{"formula": "As2 Co1 Na2 Ni1", "sg": "P-4m2, #115", "xc": "PET-OMat-S (machine-learned potential)", "softest optical mode frequency at q = 0 (negative if unstable) [cm^-1]": 102.3}
{"formula": "Al7 N8 Y1", "sg": "P4/mmm, #123", "case": "at a pressure of 4.5 GPa", "xc": "HSE06@PBE", "remark": "doubtful: the step to a band edge, which was taken from another method's bands, may not hold here", "theoretical energy gap [eV]": 1.5}
{"formula": "Ba1 Na2 S2", "sg": "P-3m1, #164", "xc": "r²SCAN+D3(BJ)", "remark": "without LO-TO splitting", "highest optical phonon frequency at Γ [cm^-1]": 232}
{"formula": "Al1 As1 In2 P2", "sg": "P3m1, #156", "xc": "GW (G0W0 from PBE)", "theoretical energy gap [eV]": 1.4}
{"formula": "Al4 Mg1 N6 Zr1", "sg": "Cm, #8", "xc": "PBEsol", "unit-cell edge length a [Å]": 5.632, "b [Å]": 9.784, "lattice parameter c [Å]": 5.003, "ρ [g/cm3]": 3.704, "mean NN distance [Å]": 1.913, "cell angle beta (conventional cell) [degrees]": 90.07}
{"formula": "VTaO2Se2", "sg": "Cmmm", "xc": "BLYP", "remark": "doubtful: the average over energy may be far from the value at the Fermi level itself, and can even change the other way", "N(E) within ~0.4 eV of E_F [states/eV per atom]": 0.518}
{"formula": "Hf3CN2", "sg": "C2/m", "xc": "r2SCAN", "unit-cell edge length a [Å]": 10.69, "b [Å]": 3.223, "lattice parameter c [Å]": 9.086, "ρ [g/cm3]": 13.49, "mean NN distance [Å]": 2.265}
{"formula": "Cu1 In1 S2", "sg": "P3m1, #156", "expt.": "Cu1 In1 S2 (I-42d): formation enthalpy = -221.7 kJ/mol", "xc": "PBE", "remark": "doubtful: it includes the strain energy of another functional's geometry", "heat of formation [eV/atom]": -0.4}
{"formula": "Li3 P1 S2 Se2", "sg": "P21, #4", "xc": "PBE", "polycrystalline longitudinal elastic wave velocity v_l [km/s]": 3.754, "polycrystalline transverse sound velocity [km/s]": 1.920, "Debye temperature from elastic constants [K]": 229.0}
{"formula": "ZrSi", "sg": "Cmmm", "case": "started as Cmmm", "expt.": "ZrSi (phase not stated): band gap = 0 eV (metallic, no gap)", "xc": "PBEsol", "theoretical energy gap [eV]": 0.0}
{"formula": "B2 Cd1 O6 Ti1", "sg": "R-3, #148", "xc": "MACE-MPA-0 (machine-learned potential)", "elastic modulus C44 [GPa]": 41.84}
{"formula": "Al1 Nb3 Pt1 Ta3", "sg": "R3, #146", "case": "+1.5% biaxial strain parallel to (0001)", "xc": "r2SCAN", "theoretical energy gap [eV]": 0.0}
{"formula": "Ti2CoSi", "sg": "F-43m", "xc": "LDA (VWN)", "largest atomic spin magnetic moment [μB]": 1.306}
{"formula": "Eu3 Fe1 O1", "sg": "Pm-3m, #221", "xc": "SevenNet-0 (machine-learned potential)", "Voigt–Reuss–Hill shear modulus [GPa]": 25.58, "E_VRH [GPa]": 63.93, "elastic modulus C11 [GPa]": 76.09, "elastic modulus C12 [GPa]": 25.71, "elastic modulus C44 [GPa]": 25.85, "Poisson's ratio from the Hill-averaged bulk and shear moduli": 0.249}
{"formula": "CdHgSeTe", "sg": "R3m", "case": "at 3 GPa", "xc": "Stillinger-Weber (force field)", "remark": "without LO-TO splitting", "highest optical phonon frequency at Γ [cm^-1]": 253}
{"formula": "Ag2 Nb1 O6 Ta1", "sg": "R-3, #148", "case": "in the unit cell of Na2TaNbO6", "xc": "HSE06@PBE", "theoretical min. direct gap [eV]": 3.582}
{"formula": "Na2NiVF7", "sg": "Imma", "xc": "PBE+U", "volume per atom [Å3/atom]": 13}
{"formula": "Al2 As1 Sb1", "sg": "R3m, #160", "xc": "PBEsol", "ρ [g/cm3]": 3.996, "mean NN distance [Å]": 2.518}
{"formula": "As1 B6 N5", "sg": "R32, #155", "xc": "GFN1-xTB (tight binding)", "volume per atom [Å3/atom]": 10}
{"formula": "HfSi2O6", "sg": "C222", "xc": "PBEsol", "theoretical min. direct gap [eV]": 5.154}
{"formula": "4H-SiC", "sg": "P63mc", "expt.": "Young's modulus = 453 GPa (4-layer polytype, ceramic, mixed 4H/6H, powder with 1.69 wt% O, 3.20 g/cm3), C11 = 502 GPa (hexagonal (4H, 6H), single crystal, one value given for both 4H and 6H), C12 = 95 GPa (hexagonal (4H, 6H), single crystal, one value given for both 4H and 6H), C13 = 56 GPa (hexagonal (4H, 6H), single crystal, one value given for both 4H and 6H), C33 = 553 GPa (4H, 300 K); SiC (alpha, P63mc): shear modulus = 180 GPa (ceramic, 298 K, sintered, nearly fully dense, B and C sintering aids)", "xc": "GFN1-xTB (tight binding)", "Voigt–Reuss–Hill shear modulus [GPa]": 135.0, "E_VRH [GPa]": 331.8, "elastic modulus C11 [GPa]": 398.6, "elastic modulus C12 [GPa]": 124.5, "elastic modulus C13 [GPa]": 83.28, "elastic modulus C33 [GPa]": 454.8}
{"formula": "Ba2RuNbO6", "sg": "P4/mmm", "case": "+1.6% biaxial strain in the (110) plane", "xc": "PBE", "remark": "doubtful", "spin polarization around the Fermi energy [%]": -37.65, "largest atomic spin magnetic moment [μB]": 0.984}
{"formula": "Br4 Cu2 Hg1", "sg": "I-42m, #121", "xc": "LDA", "softest optical mode frequency at q = 0 (negative if unstable) [cm^-1]": 36.98}
{"formula": "Mo1 Nb1 S8 Ti2", "sg": "C2/m, #12", "case": "+0.5% biaxial strain parallel to (100)", "xc": "PBEsol", "unit-cell edge length a [Å]": 11.42, "b [Å]": 6.908, "lattice parameter c [Å]": 6.661, "ρ [g/cm3]": 4.125, "mean NN distance [Å]": 2.411, "shortest Nb–neighbor distance in the first coordination shell [Å]": 2.442}
{"formula": "Hf1 N3 P1", "sg": "Amm2, #38", "xc": "GW (G0W0 from PBEsol)", "theoretical energy gap [eV]": 2.0}
{"formula": "C1 Ta1 Ti1", "sg": "P3m1, #156", "xc": "RPBE", "theoretical energy gap [eV]": 0.0}
{"formula": "Cd3 Se1 Te2", "sg": "Imm2, #44", "xc": "LDA", "volume per atom [Å3/atom]": 31}
{"formula": "Zr3TiO8", "sg": "P-4m2", "case": "at 6 GPa", "xc": "PBEsol", "theoretical energy gap [eV]": 2.3}
{"formula": "wurtzite GaN", "sg": "P63mc, #186", "case": "at a pressure of 5 GPa", "xc": "PBE", "softest optical mode frequency at q = 0 (negative if unstable) [cm^-1]": 136.3}
{"formula": "GePbC2", "sg": "P-6m2", "xc": "r²SCAN+rVV10", "volume per atom [Å3/atom]": 18}
{"formula": "Ge1 N4 Si1 Zn2", "sg": "P21, #4", "case": "+4.5% biaxial strain parallel to (100)", "xc": "PBE", "distance from germanium to the furthest atom in its first coordination sphere [Å]": 1.921, "strain along the (100) plane normal [%]": -2.471}
{"formula": "As2 C1 Ca2 Sc2", "sg": "P-6m2, #187", "xc": "SevenNet-l3i5 (machine-learned potential)", "remark": "without LO-TO splitting", "highest optical phonon frequency at Γ [cm^-1]": 496}